{"compound": "Cd(HCO2)2", "space_group": "Imm2, #44", "method": "r2SCAN", "ε∞": 2.55, "lowest zone-center optical phonon frequency [cm^-1]": -113, "highest phonon frequency at Γ with the non-analytical term correction [cm^-1]": 3003}
{"compound": "NdTiNbO6", "space_group": "P2_1/c, #14", "method": "r2SCAN", "ε∞": 5.36, "lowest zone-center optical phonon frequency [cm^-1]": 68, "highest phonon frequency at Γ with the non-analytical term correction [cm^-1]": 862, "mean polar phonon frequency [cm^-1]": 144}
{"compound": "NbO(AsO4)", "space_group": "P4/n, #85", "method": "r2SCAN", "ε∞": 4.07, "lowest zone-center optical phonon frequency [cm^-1]": 96, "highest phonon frequency at Γ with the non-analytical term correction [cm^-1]": 1018, "mean polar phonon frequency [cm^-1]": 281}
{"compound": "Na2MgGeO4", "space_group": "Pc", "method": "r2SCAN", "ε∞": 2.59, "frequency of the lowest-lying optical mode [cm^-1]": 110, "highest phonon frequency at Γ with the non-analytical term correction [cm^-1]": 816, "Pekar factor 1/ε∞ − 1/ε_0": 0.200}
{"compound": "Ruddlesden-Popper Sr2TiO4", "space_group": "I4/mmm", "method": "r2SCAN", "ε∞": 4.55, "lowest zone-center optical phonon frequency [cm^-1]": 117, "highest phonon frequency at Γ with the non-analytical term correction [cm^-1]": 727, "mean polar phonon frequency [cm^-1]": 147, "experiment": "electronic permittivity 4.5 (powder, infrared reflectivity fit)"}
{"compound": "Na3LiTi2O6", "space_group": "P1, #1", "method": "HSE06", "ε∞": 2.97, "lowest zone-center optical phonon frequency [cm^-1]": 133, "highest phonon frequency at Γ with the non-analytical term correction [cm^-1]": 884}
{"compound": "Na2AlBS4", "space_group": "C2/c, #15", "method": "r2SCAN", "ε∞": 4.18}
{"compound": "Sc2O3", "space_group": "R-3c, #167", "method": "r2SCAN", "ε∞": 4.39, "lowest zone-center optical phonon frequency [cm^-1]": 209, "highest phonon frequency at Γ with the non-analytical term correction [cm^-1]": 729, "mean polar phonon frequency [cm^-1]": 326, "experiment": "Sc2O3 (Ia-3): electronic permittivity 4 (from n squared)"}